With PBE+D3(BJ), we obtain for trigonal ZrSnS2Se2 in P3m1, #156 ([1-100] axis strained uniaxially by -2%) a calculated bandgap of 0.29 eV.
With HSE06, we obtain for tetragonal TiWO5 in I4mm, #107 (same cell size and shape as SnWO5) a calculated bandgap of 1.88 eV.
Calculations on cubic lead(II) titanate (P = 12 GPa) with MS2 yield a calculated bandgap of 1.80 eV.
Calculations on InTe in Fm-3m (-3.6% biaxial strain in the (001) plane) with PBEsol yield a calculated bandgap of 0.00 eV. In experiments on unstrained InTe (tetragonal TlSe-type, I4/mcm), the band gap is 0.4 eV (77 K, scanning tunnelling spectroscopy).
Calculations on cubic cesium hexabromoselenate(IV) in Fm-3m, #225 with PBE yield a calculated bandgap of 1.79 eV.
With PBEsol, we obtain for orthorhombic Mg2ZnO3 in Immm, #71 (-1.6% isotropic strain within the (010) plane) a calculated bandgap of 2.98 eV.
With TASK, we obtain for tetragonal ordered In0.5Ga0.5Se in I4/mcm, #140 ([100] axis strained uniaxially by +0.8%) a calculated bandgap of 0.21 eV.
Calculations on tetragonal barium metatitanate in P4mm, #99 (+0.75% isotropic strain within the (001) plane) with GW (G₀W₀@PBEsol) yield a calculated bandgap of 3.36 eV. When unstrained BaTiO3 (perovskite, P4mm) is measured, the band gap is 3.3 eV (approximate).